TcRhGeAs (Pmn21) / r2SCAN meta-GGA / cell volume per atom 15.3 Å³/atom
SrNi2PtO6 (C2) / r2SCAN meta-GGA / cell volume per atom 13.1 Å³/atom
RbCoO2 (Pbca) / r²SCAN+U / cell volume per atom 16.4 Å³/atom
KAgVF7 (Imma) / r²SCAN+U / cell volume per atom 17.5 Å³/atom
YMnI (P-3m1) / r²SCAN+rVV10 / cell volume per atom 28.3 Å³/atom
YBO3 (yttrium borate) (Cmcm) / r²SCAN+U / cell volume per atom 12.2 Å³/atom
Rb2LiCuCl6 (Fm-3m) / r²SCAN+rVV10 / cell volume per atom 23.3 Å³/atom
MgAlVO4 (P4_1) / r²SCAN+U / cell volume per atom 10.1 Å³/atom
TaMoN (P4/nmm) / DFT (PBE) / cell volume per atom 12.5 Å³/atom; vs lab value: volume 12.34 Å³/atom (diffraction)
La2Co2I (P6_3/mmc) / r2SCAN meta-GGA / cell volume per atom 26.5 Å³/atom
ScI3 (scandium iodide) (R-3) / r²SCAN+D4 / cell volume per atom 38.9 Å³/atom
KBaVSe4 (P21/m) / DFT (PBE) / cell volume per atom 33.0 Å³/atom
GdRuGe (Pnma) / r2SCAN meta-GGA / cell volume per atom 18.9 Å³/atom
Cr6Ni16Si7 G phase / r2SCAN meta-GGA / cell volume per atom 11.6 Å³/atom
ScTiNbB6 (P-6m2) / r2SCAN meta-GGA / cell volume per atom 9.2 Å³/atom
Ba8SiAs4Te4 (F-43m) / r²SCAN+rVV10 / cell volume per atom 38.3 Å³/atom
C4H2S4 (P1) / rev-vdW-DF2 / cell volume per atom 15.2 Å³/atom
Co2O2(OH)2·H2O (P1), non-spin-polarized / r²SCAN+rVV10 / cell volume per atom 8.1 Å³/atom
Co4I3Br9 (R-3) / r²SCAN+rVV10 / cell volume per atom 26.0 Å³/atom
Sr2RhTaO6 (I4/m) / r2SCAN meta-GGA / cell volume per atom 12.5 Å³/atom
Ba3(PO4)2 (R-3m) / DFT (PBE) / cell volume per atom 15.2 Å³/atom; vs lab value: volume 14.64 Å³/atom (diffraction)
RhPtGa2 (Fm-3m) / DFT (PBE) / cell volume per atom 14.7 Å³/atom
Rb2RuO4 (Pnma) / r2SCAN meta-GGA / cell volume per atom 19.9 Å³/atom
LiMn3CrO8 (R3m) / r²SCAN+U / cell volume per atom 10.4 Å³/atom